The (001) surface of rock-salt BaO (space group Fm-3m) (16.8 Å film) was studied in PBEsol, where its conduction band minimum below the vacuum level equals 1.19 eV. When BaO (Fm-3m) is measured, the electron affinity is 0.6 eV (approximate, oxide cathode, photoemission and absorption thresholds).

A two-dimensional structure of ordered SnPtS₃.₅Se₀.₅ (space group Cm) (layer count 2) was studied in HSE06@PBE (remark: doubtful), where its conduction band minimum below the vacuum level equals 4.80 eV.

A two-dimensional structure of GaS (space group R3̄m) (1L nanosheet) was studied in rVV10, where its conduction band minimum below the vacuum level equals 4.28 eV.

A two-dimensional structure of Sb₂S₃ was studied in PBEsol+D3(BJ), where its conduction band minimum below the vacuum level equals 4.69 eV.

Within AM05, the ordered In₀.₅Ga₀.₅Sb (112̄0) surface (space group P3m1) (thickness t = 8.9 Å) is found to have a conduction band minimum below the vacuum level of 3.58 eV.

Within r2SCAN, the (110) surface of YScInN3 (space group I4mm) (4.7 Å film) is found to have a conduction band minimum below the vacuum level of 2.71 eV.

Within HSE06@PBE, the Ga₂AlP₃ (100) surface (space group I4̄m2) (thickness t = 5.8 Å) is found to have a conduction band minimum below the vacuum level of 4.87 eV.

the SrZrO₂ (112̄0) surface (space group R3m) (thickness t = 7.3 Å) was studied in WC, where its conduction band minimum below the vacuum level equals 2.44 eV.

the zircon-type BNbO₄ (110) surface (thickness t = 8.7 Å) was studied in LDA, where its conduction band minimum below the vacuum level equals 5.40 eV.

the ordered Ge₀.₅Si₀.₅O₂ (110) surface (space group I4₁md) (thickness t = 8.6 Å) was studied in RPBE, where its conduction band minimum below the vacuum level equals 5.78 eV.

the InGaAlBSb₄ (010) surface (space group Cm) (thickness t = 10.7 Å) was studied in PBE, where its conduction band minimum below the vacuum level equals 4.09 eV.

Within r2SCAN, the ordered In₀.₅Ga₀.₅P (112̄0) surface (space group P3m1) (thickness t = 10.0 Å) is found to have a conduction band minimum below the vacuum level of 3.81 eV.

A sheet of BiSbTe3 (space group P21/m) (2 layers) was studied in PBEsol+D3, where its conduction band minimum below the vacuum level equals 4.34 eV.

A two-dimensional structure of Al₆Te₃SeS₂ was studied in r2SCAN (remark: doubtful), where its conduction band minimum below the vacuum level equals 3.66 eV.

Within HSE06@PBE, a two-dimensional structure of α-GeSe (layer count 3) is found to have a conduction band minimum below the vacuum level of 3.43 eV. In experiments on GeSe (Pnma), the electron affinity is 4.27 eV (ionisation energy less the band gap).

the Ca₂PbO₄ (010) surface (space group Pbam) (thickness t = 9.9 Å) was studied in PBE, where its conduction band minimum below the vacuum level equals 3.62 eV.

Within PBEsol, the TiGeO₄ (010) surface (space group Cmmm) (thickness t = 12.9 Å) is found to have a conduction band minimum below the vacuum level of 6.42 eV.

the KTlCl₂ (101̄0) surface (space group P3̄m1) (thickness t = 15.0 Å) was studied in SCAN, where its conduction band minimum below the vacuum level equals 2.26 eV.

the Ruddlesden-Popper Ba₂PbO₄ (001) surface (space group I4/mmm) (thickness t = 20.1 Å) was studied in revPBE+D3(BJ), where its conduction band minimum below the vacuum level equals 2.63 eV.

A two-dimensional structure of 3R-MoSe₂ (layer count 4) was studied in LDA (remark: doubtful), where its conduction band minimum below the vacuum level equals 4.23 eV.

Within HSE06, the ordered PbSe₀.₅Te₀.₅ (112̄0) surface (space group R3̄m) (thickness t = 4.4 Å) is found to have a conduction band minimum below the vacuum level of 3.21 eV.

The (11-20) surface of InAlP2 (space group P3m1) (6.0 Å film) was studied in PBEsol, where its conduction band minimum below the vacuum level equals 4.51 eV.

A sheet of rhombohedral Bi2Se3 (space group R-3m) (3 layers) was studied in optB88-vdW, where its conduction band minimum below the vacuum level equals 5.34 eV.

the wurtzite AlSb (101̄0) surface (thickness t = 15.2 Å) was studied in HSE06@PBE, where its conduction band minimum below the vacuum level equals 3.58 eV. In the lab, AlSb (cubic, F-43m) shows an electron affinity of 3.6 eV.

The (001) surface of rock-salt PbSe (space group Fm-3m) (6.2 Å film) was studied in optB88-vdW, where its conduction band minimum below the vacuum level equals 3.29 eV. In experiments on PbSe (Fm-3m), the electron affinity is 4.2 eV.

Within HSE06@PBE, a sheet of ZnCl2 (space group R-3m) (2 layers) is found to have a conduction band minimum below the vacuum level of 3.01 eV.

the ordered KBr₀.₅I₀.₅ (110) surface (space group P4/mmm) (thickness t = 11.9 Å) was studied in WC, where its conduction band minimum below the vacuum level equals 1.40 eV.

Within HSE06@PBE, a two-dimensional structure of yellow TlI (layer count 2) is found to have a conduction band minimum below the vacuum level of 2.64 eV. In experiments on TlI (Cmcm), the electron affinity is 3 eV (p-type).

Within vdW-DF-C09, the LiBeAs (001) surface (space group P4/nmm) (thickness t = 18.2 Å) is found to have a conduction band minimum below the vacuum level of 1.92 eV.

the La₂OS₂ (010) surface (space group Pnma) (thickness t = 6.1 Å) was studied in PBE+D3(BJ), where its conduction band minimum below the vacuum level equals 2.64 eV.

A two-dimensional structure of HfZrSnS₆ was studied in optB88-vdW, where its conduction band minimum below the vacuum level equals 5.76 eV.

Within RPBE, the zinc-blende AlN (110) surface (thickness t = 15.5 Å) is found to have a conduction band minimum below the vacuum level of 2.63 eV. When AlN (P63mc) is measured, the electron affinity is 1.9 eV.